First-principles data

Crystal, Space group, measured, Theory, Remark, Calculated E_gap [eV]
1T-ZrSe2, P-3m1, band gap = 1.1 eV (1T), DD-r2SCANH with spin-orbit coupling, -, 0.91
CuGa2AsS2, I-4m2, -, r2SCAN meta-GGA, -, 0.40
cubic lutetium(III) oxide, -, band gap = 5.5 eV, r2SCAN meta-GGA, -, 4.09
TmY3Bi8Ta4O28, "P2/m, monoclinic", -, r2SCAN meta-GGA, 4f levels left out, 2.85
Ag2HgSnSe2S2, "C2, monoclinic", -, HSE06 hybrid DFT, -, 0.72
Ca23CuF48, "Cmmm, orthorhombic", -, HSE06 hybrid DFT, -, 4.96
ordered Ga0.5Al1.5O3, "P-1, triclinic", "Ga0.5Al1.5O3 (alloy, R-3c): band gap = 7.88 eV (film, XPS energy-loss onset)", r2SCAN meta-GGA, -, 4.65
LiAlTeSe, "Cc, monoclinic", -, HSE06+D3, -, 3.17
Sr16Cu7MoO28, "P1, triclinic", -, r2SCAN+U, -, 0.55
ordered AgGaSe0.5S1.5, "C2, monoclinic", -, HSE06 hybrid DFT, -, 2.03
LiErW2O8, "P2/c, monoclinic", -, HSE06 hybrid DFT, 4f levels left out, 5.08
Hf5ZrC4N2, C2/m, -, r2SCAN meta-GGA, -, 0.00